- In2HgTe2 [P21/m]: PET-OMAD-S (machine-learned potential) (remark: without LO-TO splitting) maximum zone-center phonon frequency (no LO-TO splitting) 122 cm⁻¹
- CuScTe2 [Pm], at the lattice parameters of CuAlTe2: rev-vdW-DF2 polycrystalline shear modulus in the Voigt-Reuss-Hill approximation 18.18 GPa, VRH Young's modulus 46.73 GPa, ν (Hill average) 0.285
- Rb2CoF4 [I4/mmm]: HSE06 hybrid DFT maximum local spin moment 2.776 μB
- Al2SnN [P63/mmc]: PET-MAD-S 1.6 (machine-learned potential) (remark: doubtful: it relaxed to a cell whose proportions differ from the given one's by over 8%) bulk modulus K 102 GPa
- LaNbO4 [I41/amd], at the lattice parameters of LuNbO4: GGA-PBEsol elastic stiffness constant C11 350.9 GPa, elastic stiffness constant C12 140.7 GPa, elastic stiffness constant C13 162.2 GPa, elastic stiffness constant C33 404.9 GPa, elastic stiffness constant C44 -0.25 GPa
- Ag3AsS3Te [R3m]: DFT-LDA (remark: doubtful: it includes the strain energy of another functional's geometry) formation energy per atom 0.14 eV/atom
- RbRuO3 [P21/c]: GGA-PBEsol (remark: not the ground state) average nearest-neighbor distance at the 5-coordinate Rb site 2.889 angstrom
- Lu3AlO6 [Cmc21], +3.6% biaxial strain in the (100) plane, other dimensions held: r2SCAN meta-GGA (remark: doubtful) hole eff. mass (directional harmonic avg.) 1.789 m₀
- CaTiPb2O6 [P4mm]: r2SCAN meta-GGA formation energy per atom -2.21 eV/atom
- Cd2CoPtN [P4/mmm]: r2SCAN meta-GGA near-Fermi-level density of states (DOS, window half-width ≈ 0.2 eV) 0.399 states/eV per atom, elastic stiffness constant C11 168.9 GPa, elastic stiffness constant C12 76.84 GPa, elastic stiffness constant C13 97.94 GPa, elastic stiffness constant C33 428.9 GPa, elastic stiffness constant C44 36.15 GPa
- CaRhIn [Pnma]: HSE06 hybrid DFT formation energy per atom -0.64 eV/atom
- InAl5AsSb5 [P3m1]: GGA-PBEsol computed E_g^dir 0.452 eV
- MgSnO2 [Pmn21], at the lattice parameters of CdSnO2: HSE06@PBE computed E_g^dir 3.284 eV
- K2SnAs2 [Ibam]: GGA-PBEsol (remark: doubtful) static ε_r 14.7
- Ga7AlTe2Se6 [P3m1], +2% uniaxial strain along [1-100], other dimensions held: GLLB-SC (remark: doubtful) electron effective mass m* 0.15 m₀
- CuTeAsSe [R3m]: r2SCAN meta-GGA computed E_g^dir 0.549 eV
- In2AlGaSe4 [P1]: GGA-PBEsol volume per atom 25.6 Å^3/atom
- PbFe2Cl6 [P-31m]: GGA-PBEsol formation energy per atom -0.84 eV/atom
- URhAl [P-62m]: GGA-PBEsol total magnetic moment per atom 0.59 μ_B/atom [experiment: saturation moment per atom 0.35 μB (single crystal, 2 K, SQUID magnetometry)]
- wurtzite GaP [P63mc], at a pressure of 6 GPa: GGA-PBEsol hole eff. mass (directional harmonic avg.) 0.287 m₀ [experiment: GaP (F-43m) at ambient pressure: hole mass 0.5 m_e (mean value)]
- Na5PO4Te [P4/nmm]: GGA-PBEsol bulk modulus K 34 GPa
- Mg2Mn4Se4TeS [Cm]: PET-OMat-S (machine-learned potential) bulk modulus K 47 GPa
- CS2 [P42/mnm]: r²SCAN+D3(BJ) polycrystalline shear modulus in the Voigt-Reuss-Hill approximation 2.07 GPa, VRH Young's modulus 5.52 GPa, elastic stiffness constant C11 5.99 GPa, elastic stiffness constant C12 4.79 GPa, elastic stiffness constant C13 4.82 GPa
- LaLiF4 [P4/mmm]: GGA-PBEsol (remark: doubtful: the cell is unstable against strain in DFT) elastic stiffness constant C11 136.6 GPa, elastic stiffness constant C12 50.43 GPa, elastic stiffness constant C13 23.30 GPa, elastic stiffness constant C33 118.2 GPa, elastic stiffness constant C44 -337.0 GPa
- C12H14MnN4O14 [P-1]: r²SCAN+rVV10 volume per atom 9.2 Å^3/atom [experiment: volume 9.99 Å³/atom (297 K, diffraction)]
- Ba2PtCu [R3m]: HSE06 hybrid DFT formation energy per atom -0.51 eV/atom
- Cd5Cu [Cmmm], at a pressure of 8 GPa: MS-B86bl computed band gap E_g 0.00 eV
- C3Si3N8 [P-6]: GGA-PBEsol computed band gap E_g 2.26 eV
- Sc2GeSe [P3m1]: MACE-MPA-0 (machine-learned potential) volume per atom 21.0 Å^3/atom
- Rb2CdZnF6 [Fm-3m]: HLE16 computed band gap E_g 6.34 eV
- Sb5Ga3N4As4 [R3m], at the lattice parameters of In5Ga3N4As4: r2SCAN meta-GGA mean nearest-neighbor separation 2.298 angstrom, mean first-shell distance at the Sb site 2.377 angstrom
- FeTeCl7 [P1], at 4 GPa: r2SCAN meta-GGA total magnetic moment per atom 0.56 μ_B/atom